Cs6InAs3 (P21/m): theory against experiment

### Volume
| source | value | notes |
|---|---|---|
| experiment | 39.83 Å³/atom | diffraction |
| r2SCAN | 40.7 Å³/atom | calculated |
| PET-OMat-S (machine-learned potential) | 42.76 Å³/atom | calculated |
| MACE-MPA-0+D3(BJ) (machine-learned potential) | 39.06 Å³/atom | calculated |
| PBE | 42.76 Å³/atom | calculated |
| r2SCAN+rVV10 | 39.04 Å³/atom | calculated |